Calculated properties

## BaCo2Sn2 (space group I4/mmm), constrained to the BaIr2Sn2 lattice
HSE results
remark: doubtful: the run may have ended in a false, metastable or unconverged electronic or spin state
lowest Γ-point phonon frequency excluding acoustic modes (imaginary reported as negative): -402.0 cm^-1

## germanium dioxide (space group Ima2), +1% [100] uniaxial strain
r²SCAN results
remark: without LO-TO splitting
ω_max(Γ): 997 cm^-1
measured: unstrained GeO2 (rutile-type, P42/mnm): highest zone-centre phonon = 873 cm⁻¹ (300 K, micro-Raman spectroscopy)

## K2NaGaI4 (space group P2/m)
GGA-PBEsol results
remark: doubtful
reciprocal of the direction-averaged inverse hole effective mass: 1.892 mₑ

## Na2AgCl3 (space group Immm), under biaxial strain of -1% in the (001) plane
PBE0 results
lowest Γ-point phonon frequency excluding acoustic modes (imaginary reported as negative): 57.37 cm^-1

## BaCaO2 (space group P63/mmc)
LDA results
remark: without LO-TO splitting
ω_max(Γ): 510 cm^-1

## InGa4As2P3 (space group R3m)
r²SCAN results
D_calc: 4.735 g/cm3
mean NN distance: 2.404 Å
a-axis lattice constant: 3.979 Å
unit-cell edge length c: 48.85 Å
Ga-site bond length averaged over the 4 nearest neighbours: 2.422 Å

## ZrTiO4 (space group C2), +1.5% biaxial strain in the (001) plane
r²SCAN results
remark: doubtful: two programs disagree under PBEsol
largest O–ligand distance in the first coordination shell: 2.184 Å

## Sr2AuP (space group Fm-3m)
PBE0 results
calculated direct gap Eg,dir: 1.859 eV

## Au2In (space group Cmc2_1)
HISS results
remark: doubtful: it relaxed to a cell whose proportions differ from the given one's by over 8%
electronic density of states near the Fermi level (within about 0.2 eV): 0.207 states/eV per atom

## BaSrH3Br (space group C2/m)
r²SCAN results
reciprocal of the direction-averaged inverse hole effective mass: 0.397 mₑ
ω_max(Γ) of the simulation cell: 1016 cm^-1
Ba2H3Br–Sr2H3Br mixing energy (P-3m1 endmembers as reference): 7.373 meV per atom

## 211 MAX phase Zr2AlC
HISS results
electronic density of states near the Fermi level (within about 0.2 eV): 0.235 states/eV per atom

## IrAgCu2 (space group P2/m)
HSE results
remark: doubtful: it includes the strain energy of another functional's geometry
ΔHf: 0.25 eV/atom

## Mg3Cu2Pb (space group P4/mmm)
HSE results
remark: without LO-TO splitting
ω_max(Γ): 258 cm^-1

## CsRbLi2S2 (space group P4mm)
GGA-PBEsol results
ΔHf: -1.23 eV/atom

## Ga3B2P3Sb2 (space group R3m), under biaxial strain of +0.5% in the (0001) plane
r²SCAN results
lattice strain perpendicular to the (0001) planes: -0.175 %

## W3Ta2Mo7 (space group Immm)
r²SCAN results
electronic density of states near the Fermi level (within about 0.4 eV): 0.458 states/eV per atom
ω_max(Γ) of the simulation cell: 263.8 cm^-1
WMo3–WTa3 mixing energy (Fm-3m endmembers as reference): -91.53 meV per atom

## AgInC4N4 (space group P-43m)
r²SCAN results
volume: 26.3 Å3/atom

## lithium oxide (space group P4_2/mnm), +1.5% [100] uniaxial strain
GGA-PBEsol results
calculated E_gap: 3.51 eV
measured: unstrained Li2O (Fm-3m): band gap = 8.0 eV (single crystal)

## BaB2PbO6 (space group R-3)
r²SCAN results
reciprocal of the direction-averaged inverse hole effective mass: 2.774 mₑ

## MgPbF6 (space group R-3)
SevenNet-0 (machine-learned potential) results
remark: without LO-TO splitting
ω_max(Γ): 538 cm^-1

## CsLaTe2O8 (space group P-3m1)
BEEF-vdW results
remark: without LO-TO splitting
ω_max(Γ): 828 cm^-1

## iron telluride (space group Fm-3m)
GGA-PBEsol results
remark: not the ground state
volume: 18.9 Å3/atom
measured: FeTe (P63/mmc): volume = 17.67 Å³/atom (diffraction)

## Cs2SnHgBr6 (space group R-3), under biaxial strain of +3.6% in the (0001) plane
MACE-MPA-0+D3(BJ) (machine-learned potential) results
total energy per atom referenced to zero strain: 9.646 meV per atom
average in-plane stress (tensile positive): 1.156 GPa

## ScPd5As (space group P4/mmm)
LDA results
electronic density of states near the Fermi level (within about 0.2 eV): 0.246 states/eV per atom